Calculated properties

CsNaH2 in R-3m, No. 166 / DFT (PBEsol) / volume 21.2 Å³ per atom
GeSi5N8 in I-4 / GFN1-xTB (tight binding) / volume 10.7 Å³ per atom
RuNiIrAl2 in I4mm / DFT (PBE) / volume 13.5 Å³ per atom
Ge in Ia-3, at 8 GPa / rSCAN / volume 19.2 Å³ per atom [lab value: Ge (Fd-3m) at ambient pressure: volume = 22.63 Å³/atom (diffraction)]
Mg2AgCd in Fm-3m, No. 225 / SCAN / volume 18.7 Å³ per atom
CdMgC2S6 in R-3, No. 148, -0.5% biaxial strain in the (0001) plane / r2SCAN meta-GGA / volume 19.1 Å³ per atom
WN2 in Fd-3m, +1.5% uniaxial strain along [001] / DFT (PBE) / volume 26.3 Å³ per atom [lab value: unstrained WN2 (R-3m): volume = 13.18 Å³/atom (diffraction)]
HfMoSe2Te2 in P-6m2 / rev-vdW-DF2 / volume 24.9 Å³ per atom
CuCo7 in P4/mmm, No. 123 / DFT (PBEsol) / volume 10.5 Å³ per atom
CaHg2Sb2 in I4/mmm, No. 139, at 2 GPa / PET-MAD-S 1.6 (machine-learned potential) (remark: doubtful: it relaxed to a cell whose proportions differ from the given one's by over 8%) / volume 28.3 Å³ per atom
HfN in P63/mmc, No. 194 / DFT (PBEsol) (remark: doubtful) / volume 11.4 Å³ per atom [lab value: HfN (Fm-3m): volume = 11.53 Å³/atom (diffraction)]
InI in Cmcm, No. 63 / r2SCAN meta-GGA / volume 37.9 Å³ per atom [lab value: volume = 37.20 Å³/atom (diffraction)]